Computed values

formula; space group; system; functional; result; measured
Mn3HgTe4; P1; -3% uniaxial strain along [010]; r2SCAN; "maximum distance from Hg to its first-shell neighbors 2.838 Å; average transverse strain 0.966 %"; -
L12 TaRh3; -; -; RPA@r2SCAN; E_f -0.6 eV per atom; -
Ru (elemental ruthenium); Fm-3m; -; LDA; volume per atom 13 A^3/atom; Ru (P63/mmc): volume 13.55 Å³/atom (diffraction)
TaW2Mo2; I4/mmm; -; r2SCAN+SOC; E_f -0.1 eV per atom; -
GaAl2BN4; I-42m; -2% biaxial strain in the (001) plane; PET-OMAD-S (machine-learned potential); volume per atom 9 A^3/atom; -
CdZr2N; R3m; -; PET-OMat-S (machine-learned potential); E_f -1.0 eV per atom; -
RbSnInBr4Cl2; C2; -0.8% biaxial strain in the (001) plane; r2SCAN; calculated minimum direct band gap 2.769 eV; -
ordered FrAu3Se1.5S0.5; Cm; -; PBEsol; "a 15.22 Å; unit-cell parameter b 6.226 Å; cell length c 10.76 Å; density 8.719 g/cm³; avg. NN distance r_NN 2.609 Å; β (conventional cell) 134.9 deg"; -